Simulation summary

crystal & space group & method & remark & mean atomic volume [Å3/atom] & experimental value \\
\hline
Mg6Ca3SbP2As3 & P31m, No. 157 & HSE06 & - & 23.5 & - \\
Bi2V3Hf & Cmcm, No. 63 & PET-OMat-S (machine-learned potential) & - & 20.7 & - \\
Ti2VSi2Ge & Cmmm & r2SCAN & - & 14.3 & - \\
Mg3Ca4 & I4/mmm, No. 139 & MACE-MPA-0 (machine-learned potential) & - & 33.1 & - \\
Zr6N2O & Pnnm & r2SCAN & - & 16.1 & - \\
AlCu5 & P-62m, No. 189 & PET-OMAD-S (machine-learned potential) & - & 11.8 & - \\
Sr3GeO & Pnma, No. 62 & PBEsol & - & 25.1 & volume 25.73 Å³/atom (diffraction) \\
Al2InBP4 & Amm2, No. 38 & HSE06 & - & 19.3 & - \\
HgAgRbSe2 & I-4m2, No. 119 & r2SCAN & - & 27.8 & - \\
SrNa2O2 & P-3m1, No. 164 & HSE06 & - & 15.1 & - \\
CsRbTeCl4Br2 & I-4m2 & PBEsol & - & 32.2 & - \\
1T-niobium(IV) sulfide & - & GFN1-xTB (tight binding) & doubtful: it relaxed to a cell whose proportions differ from the given one's by over 8% & 15.3 & - \\